Calculated properties

compound, symmetry, system, method, remark, result, expt.
Fe2Pd7, Fmmm, -, DFT-PBEsol, -, longitudinal sound velocity v_l (polycrystalline) 5.066 km s⁻¹; shear sound speed (polycrystalline) 2.486 km s⁻¹; Debye characteristic temperature from elastic data 344.6 K, -
1T-hafnium disulphide, -, [1-100] axis strained uniaxially by +3.6%, r2SCAN+D3(BJ), -, unit-cell parameter a 3.713 angstrom; length of lattice vector c 5.823 angstrom; ρ 5.919 g/cm3; ⟨d_NN⟩ 2.536 angstrom; minimum distance from Hf to its nearest neighbors 2.536 angstrom; distance from hafnium to the furthest atom in its first coordination sphere 2.570 angstrom, "unstrained HfS2 (P-3m1): a = 3.629 Å (single crystal, 290 K, single-crystal X-ray diffraction); unstrained HfS2 (hexagonal, P-3m1): density 6.03 g/cm³ (theoretical density)"
Fe6ZnSi, P4/mmm, -, DFT-HSE06, -, frequency of the lowest Γ-point optical mode (negative values denote imaginary frequencies) 53.62 cm-1, -
CdHg6S7, R3m, -, AM05, doubtful: it includes the strain energy of another functional's geometry, ΔH_f -0.29 eV atom⁻¹, -
CrNi4, I4/m, constrained to the WNi4 lattice, DFT-r2SCAN, -, "⟨d_NN⟩ 2.495 angstrom; ⟨d_NN⟩ (Cr site, 12-fold coordination) 2.515 angstrom", -
SbNS2Cl6, Immm, -, r2SCAN+D3(BJ), -, frequency of the lowest Γ-point optical mode (negative values denote imaginary frequencies) 12.96 cm-1, -
V2NP, P6_3/mmc, -, DFT-HSE06, -, ΔH_f -0.95 eV atom⁻¹, -
Cs2NaAlH6, Fm-3m, -, DFT-r2SCAN, -, mean high-frequency relative permittivity 3.419; directionally averaged long-wavelength refractive index 1.849; refractive index difference n_e − n_o 0.000, -
B2 iron monosilicide, -, (001)-plane biaxial strain: +1%, PET-MAD-S 1.6 (machine-learned potential), -, mean atomic volume 10.2 Å³ per atom, -
Ni2B, I4/mcm, -, HSE03, -, frequency of the lowest Γ-point optical mode (negative values denote imaginary frequencies) 132.2 cm-1, -
Zr5TiSn2, I4/mmm, -, DFT (LDA), -, mean atomic volume 20.2 Å³ per atom, -
CdHgZn4Se2Te4, C2, -, Stillinger-Weber (force field), -, mean atomic volume 28.1 Å³ per atom, -
YSi2NbO8, I-4m2, -, DFT-r2SCAN, without LO-TO splitting, highest phonon wavenumber at q = 0 (without LO–TO splitting) 1067 cm-1, -
Sb4Se4BrCl3, P3m1, [1-100] axis strained uniaxially by -3.6%, r2SCAN+D3(BJ), -, frequency of the lowest Γ-point optical mode (negative values denote imaginary frequencies) 12.32 cm-1, -
Pd3PtSi8, Pm-3m, -, AM05, -, mean atomic volume 15.8 Å³ per atom, -
CrRh2Sn, I4/mmm, +2% uniaxial strain along [110], HSE03, -, electronic density of states near the Fermi level (within about 0.4 eV) 0.393 states/eV per atom; maximum site-projected spin moment 3.538 μ_B; energy relative to the unstrained structure 4.420 meV/atom; stress along the uniaxial loading direction (positive for tension) 4.401 GPa, -
Sr2Ni2In5Sn, C2, -, DFT-HSE06, -, calculated E_g 0.00 eV, -
ZnAl2HfN4, I-42m, -, BEEF-vdW, -, mean atomic volume 12.2 Å³ per atom, -
rutile vanadium(IV) oxide, -, -, DFT (LDA), -, frequency of the lowest Γ-point optical mode (negative values denote imaginary frequencies) -170.5 cm-1, -
CaAuF5, P-1, -, DFT-PBEsol, -, static dielectric constant κ 6.1, -
ZrMoN2, P312, -, DFT-HSE06, -, calculated E_g 0.00 eV, -
Mg3CdTeS3, R3m, -, DFT-PBEsol, -, mean atomic volume 25.4 Å³ per atom, -
HgCd2S2Se, I-4m2, -, PET-OMAD-S (machine-learned potential), -, c44 20.29 GPa; Voigt-Reuss-Hill Poisson ratio ν_VRH 0.386; longitudinal sound velocity v_l (polycrystalline) 3.491 km s⁻¹; shear sound speed (polycrystalline) 1.502 km s⁻¹; Debye characteristic temperature from elastic data 170.6 K, -
rutile-type zirconium oxide, -, under 4 GPa, HSEsol, -, calculated min. direct gap 5.297 eV, "ZrO2 (monoclinic, P21/c) at ambient pressure: smallest direct gap 5.3 eV (electron energy loss spectroscopy)"
Li2TiO3, Cmmm, -, r2SCAN+D3(BJ)-ATM, -, mean atomic volume 9.1 Å³ per atom, Li2TiO3 (C2/c): volume 8.86 Å³/atom (diffraction)
hexagonal gallium monosulfide, -, [11-20] axis strained uniaxially by +2%, optB88-vdW, -, frequency of the lowest Γ-point optical mode (negative values denote imaginary frequencies) 26.86 cm-1, -
AlB2-type yttrium disilicide, -, -, SCAN+rVV10, -, mean atomic volume 18.8 Å³ per atom, volume 17.71 Å³/atom (diffraction)
CsRbCd2P2, P4mm, "(001) plane strained biaxially by +1.6%, remaining dimensions unchanged", DFT-PBEsol, -, frequency of the lowest Γ-point optical mode (negative values denote imaginary frequencies) 59.66 cm-1, -
PtZnGe4N4, P42/mcm, -, DFT-r2SCAN, -, mean atomic volume 31.2 Å³ per atom, -
Mg2CdZnSe4, Cm, -, BLYP+D3, -, ΔH_f -1.14 eV atom⁻¹, -
ZrWFe2, P4/mmm, -, r2SCAN+SOC, -, net magnetization 0.58 μ_B/atom, -
cobalt phosphoselenide, P2_13, constrained to the RhPSe lattice, PET-OMat-S (machine-learned potential), without LO-TO splitting, highest phonon wavenumber at q = 0 (without LO–TO splitting) 342 cm-1, -